C22H16N2O8 (P-1): theory against experiment

Volume. Calculations give 9.3 Å³/atom with r2SCAN+rVV10. Experiment gives 9.88 Å³/atom (293 K, diffraction).